Calculated properties

## L12 Co$_3$Ta [Pm$\bar{3}$m, No. 221], Re at the Co position, site fraction 1/24
DFT (PBEsol) results
cell length a: 3.607 Å
avg. dopant–NN distance (12 neighbors): 2.589 Å
change in cell volume per atom: 1.633 %

## BaCe2ZnS5 [I4/mcm]
DFT (PBEsol) results
cell length a: 7.717 Å
cell parameter along the c axis: 13.50 Å
measured: a = 7.91, c = 13.658 Å (diffraction)

## CdSrCs$_2$As$_2$ [P$\bar{4}$m2, No. 115]
hybrid DFT (HSE06) results
cell length a: 5.022 Å
cell parameter along the c axis: 8.607 Å

## MoTe2 [P-6m2], As substituting for Te (site 2 of 3), 4.17% As
r2SCAN+rVV10 results
cell length a: 3.534 Å
cell parameter along the c axis: 21.88 Å
avg. dopant–NN distance (3 neighbors): 2.518 Å
change in cell volume per atom: -0.992 %